[LDA] calcium scandium selenide Ca₂ScSe₃ (Immm), on the lattice of Ca2LaSe3: density of states within about 0.2 eV of the Fermi level = 0.542 states/eV per atom
[PBEsol] Zn₃Hg₂S₄Se (R3m): formation energy = -0.52 eV/atom
[HSE06] Ca-Sc-Zn compound CaScZn₄ (Pmmm): formation energy = -0.27 eV/atom
[HSE06] zirconium cobalt germanide ZrCoGe₂ (P4/nmm): elastic constant C33 = 204.1 GPa, elastic constant C44 = 109.6 GPa, Poisson's ratio (Hill average) = 0.226, longitudinal speed of sound in a polycrystal = 5.877 km/s, transverse speed of sound in a polycrystal = 3.497 km/s, elastic Debye temperature = 458.9 K
[PET-OMat-S+D3(BJ) (machine-learned potential)] strontium zirconium oxide Sr₆ZrO₈ (Fm3̄m), at 8 GPa: mean lattice thermal conductivity at 300 K = 8.699 W/(m K), mean lattice thermal conductivity at 300 K with a single isotope of each element = 8.740 W/(m K)
[MACE-MPA-0 (machine-learned potential)] ordered Hf₁.₅Ti₀.₅Pd (P4mm), -0.8% biaxial strain in the (001) plane: lowest optical phonon at the zone centre (negative if imaginary) = 60.28 cm⁻¹
[HSE06] AlGaBAs₃ (C222₁): computed smallest direct gap = 1.937 eV
[r²SCAN] Ag2PbO2 (C2/c), -2.4% biaxial strain in the (010) plane: longest distance from Ag to its first shell of neighbours = 2.095 Å, strain normal to the (010) plane = 3.638 %
[HSE06] CdLiPS₄ (I4̄): computed band gap = 3.98 eV
[SevenNet-0+D3(BJ) (machine-learned potential)] H₂As₂ZrO₆ (P3̄): shear modulus (Hill average) = 22.07 GPa, Young's modulus (Hill average) = 40.62 GPa, elastic constant C11 = 62.38 GPa, elastic constant C12 = -20.81 GPa, elastic constant C13 = 1.05 GPa, elastic constant C33 = 22.01 GPa
[LDA] SnCs₂Cl₄Br₂ (C2/m) (remark: doubtful): hole mass (harmonic mean over directions) = 2.182 m_e
[HISS] Hg₂Zn₂SeTe₃ (P3m1), -1.6% biaxial strain in the (10-10) plane: computed smallest direct gap = 0.657 eV, energy relative to the unstrained cell = 4.548 meV/atom, mean in-plane stress, positive in tension = -1.496 GPa
[PBEsol] Ga₂NAs (R3m), at 6 GPa: volume = 15.7 Å³/atom
[HSE06] Ti-Ag-Zn compound TiAgZn₂ (Fm3̄m), on the lattice of ZrAgZn2: lowest optical phonon at the zone centre (negative if imaginary) = 114.6 cm⁻¹
[PET-OMat-S (machine-learned potential)] Mg2Co3In (Cmmm): shear modulus (Hill average) = 39.22 GPa, Young's modulus (Hill average) = 104.0 GPa, Poisson's ratio (Hill average) = 0.325, longitudinal speed of sound in a polycrystal = 4.807 km/s, transverse speed of sound in a polycrystal = 2.446 km/s, elastic Debye temperature = 335.7 K
[PBEsol] strontium bismuth oxide SrBi₂O₆ (P3̄1m), +1.5% biaxial strain in the (10-10) plane: lowest optical phonon at the zone centre (negative if imaginary) = 82.08 cm⁻¹
[PBEsol] bixbyite diindium trioxide, +1.5% biaxial strain in the (111) plane: energy relative to the unstrained cell = 4.282 meV/atom, mean in-plane stress, positive in tension = 3.429 GPa
[PET-OMat-S (machine-learned potential)] Mo-Ru-Cu compound Mo₃Ru₂Cu₃ (P4̄m2): volume = 13.9 Å³/atom
[HSE06] PbSiO₄ (Cmmm): computed band gap = 1.73 eV
[PBEsol] KYTe2 (P-3m1) (remark: without LO-TO splitting): highest zone-center phonon frequency = 189 cm-1
[HSE06] lead germanide PbGe (Imm2), on the lattice of SnGe: density of states within about 0.2 eV of the Fermi level = 0.070 states/eV per atom
[PBEsol] niobium ruthenium boride NbRuB (P6̄2m): elastic constant C33 = 386.2 GPa, elastic constant C44 = 191.5 GPa, Poisson's ratio (Hill average) = 0.279, longitudinal speed of sound in a polycrystal = 7.302 km/s, transverse speed of sound in a polycrystal = 4.045 km/s, elastic Debye temperature = 585.2 K; vs experiment: NbRuB (Pmma): Debye temperature = 468 K (from the low-temperature heat capacity)
[PBEsol] gamma-magnesium orthogermanate, +3.6% uniaxial strain along [001], other dimensions held: energy relative to the unstrained cell = 10.11 meV/atom, uniaxial stress, positive in tension = 9.054 GPa
[vdW-DF] Sc3VO4Br4 (Fmm2): net magnetic moment = 0.17 μB/atom